Simulation summary

Within MACE-MPA-0 (machine-learned potential), NaLiZnSe2 [P3m1] (remark: without LO-TO splitting) is found to have a maximum zone-center phonon frequency (no LO-TO splitting) of 375 cm^-1.

PbBaSO₆ [No. 149] (same cell size and shape as RaPbSO₆) was studied in HISS+SOC, where its theoretical VBM–CBM gap equals 4.08 eV.

TiHf₂N₂ [No. 166] ([0001], [11̄00] shear strain component = +3.38%) was studied in r2SCAN, where its minimum optical phonon frequency ω_min at the Γ point (imaginary modes negative) equals 74.91 cm^-1.

Within OFR2, ZnNi₂FeN [No. 123] is found to have a density of states within about 0.2 eV of the Fermi energy of 0.699 states/eV per atom, a degree of spin polarisation around EF of -4.67 % and a largest local spin magnetic moment μ_spin of 2.015 μ_B.

Within DD-RSH-CAM, AlGa₂In₃P₂As₄ [No. 1] is found to have a theoretical VBM–CBM gap of 1.46 eV.

AuNi₂ [No. 139] was studied in HSE12 (remark: doubtful: it relaxed to a cell whose proportions differ from the given one's by over 8%), where its average volume per atom equals 13.7 Å³/atom.

B₃N₂P [No. 119] (uniaxial strain ε = +3% along [100]) was studied in HSE06@PBE, where its theoretical minimum vertical band gap equals 2.326 eV.

Al₅P₂As₂Bi [No. 160] ((0001) plane strained biaxially by -1.5%) was studied in HSEsol, where its average volume per atom equals 22.6 Å³/atom.

Within HSE06, Au₄NaKRb₂Se₂S₂ [No. 44] is found to have a theoretical VBM–CBM gap of 2.58 eV.

ZnLi₂SiSe₂S₂ [No. 5] was studied in PBEsol, where its me* equals 0.52 m_e.

Within MACE-MPA-0 (machine-learned potential), Mo₄W₅ [No. 139] (at a pressure of 10 GPa) is found to have a minimum optical phonon frequency ω_min at the Γ point (imaginary modes negative) of 123.3 cm^-1.

InCu₂Mg₃ [No. 123] ((001) plane strained biaxially by +0.75%) was studied in HSE06, where its average volume per atom equals 18.3 Å³/atom.

CdCu₂SiSe₃Te [No. 8] was studied in r2SCAN, where its average volume per atom equals 23.7 Å³/atom.

Within PET-MAD-S 1.6 (machine-learned potential), In₂AgPSe₂ [No. 119] (+1% (001) biaxial strain, out-of-plane dimension fixed) is found to have a strain energy Es of 1.842 meV atom⁻¹ and an average in-plane stress (tensile positive) of 1.063 GPa.

MgCuIn [I4mm] was studied in r2SCAN (remark: doubtful), where its Fermi velocity averaged over the Fermi surface equals 9.985 10⁵ m/s.

Al₃GaN₄ [No. 215] (+1.5% (001) biaxial strain, out-of-plane dimension fixed) was studied in PBEsol+D3(BJ), where its theoretical VBM–CBM gap equals 3.21 eV. Experimentally, Al0.75Ga0.25N (alloy, wurtzite, P63mc) has a band gap of 5.25 eV (film, 300 K, deep-UV photoluminescence).

CuBSSe [No. 24] was studied in PBEsol, where its polycrystalline transverse sound velocity equals 3.370 km/s and its θD from the mean sound velocity equals 452.6 K.

Within LAK, Ti₂N (dititanium nitride) [No. 162] is found to have a density of states within about 0.2 eV of the Fermi energy of 0.743 states/eV per atom.

GdSrO₄ [No. 8] (same cell size and shape as SrLaO₄) was studied in r2SCAN (remark: doubtful: the cells may be in different spin or electronic states, so their differences needn't come from the stated change), where its magnetization M equals 1.00 Bohr magnetons per atom.

Sn₂Ir₂Mg [No. 164] was studied in r²SCAN+D3(BJ)-ATM, where its ΔEf equals -0.37 eV atom⁻¹.

Within HSE06, CaAl2Si2-type Mg₂BaAs₂ [No. 164] (remark: doubtful: it includes the strain energy of another functional's geometry) is found to have a structural energy difference relative to the I4/mmm form of -36.20 meV atom⁻¹.

Within HSE06, D019 GaFe₃ [No. 194] (uniaxial strain ε = +1.6% along [0001]) (remark: doubtful) is found to have an average volume per atom of 13.2 Å³/atom. When unstrained GaFe3 (Pm-3m) is measured, the volume is 12.45 Å³/atom (diffraction).

HgI2 [Cmc21] (at 2 GPa) was studied in HSE06+D3, where its d_max from I to its first coordination shell equals 2.659 Å and its (V − V0)/V0 equals -18.01 %.

Within r²SCAN0, V₂GaInO₈ [No. 12] is found to have a theoretical VBM–CBM gap of 5.83 eV.